DFT results

compound	space group	functional	volume [Å³/atom]	lab value
orthorhombic cesium copper selenide (CsCuSe)	Pmma, No. 51	HSEsol	32	-
Tb2Pd3Al9	Cmcm	r2SCAN	17	-
orthorhombic barium bismuth indium sulfide (Ba₂BiInS₅)	Cmc2₁, No. 36	r2SCAN	28	volume 27.36 Å³/atom (293 K, diffraction)
tetragonal indium vanadium oxide (InVO₄)	I4̄, No. 82	r2SCAN+rVV10	21	InVO4 (Cmcm): volume 13.53 Å³/atom (diffraction)
tetragonal hafnium telluride (Hf₃Te)	P4/nmm, No. 129	r2SCAN+rVV10	24	-
orthorhombic titanium zinc boride (Ti₂ZnB₂)	Cmmm, No. 65	PBEsol	11	-
Y3BiO6	R-3	r2SCAN	16	-
monoclinic intermetallic YCoZn₁₁	C2/m, No. 12	r2SCAN+rVV10	15	-
orthorhombic silver copper sulfide (AgCuS)	Cmcm, No. 63	HSE06	19	volume 18.00 Å³/atom (diffraction)
Zr2Ag	I4/mmm	r2SCAN	21	volume 21.08 Å³/atom (diffraction)
orthorhombic intermetallic Sr₃Hg₂Sn₃	Cmcm, No. 63	r2SCAN	30	-
orthorhombic intermetallic Mn₂Pd₅In	Pbam, No. 55	r2SCAN	15	-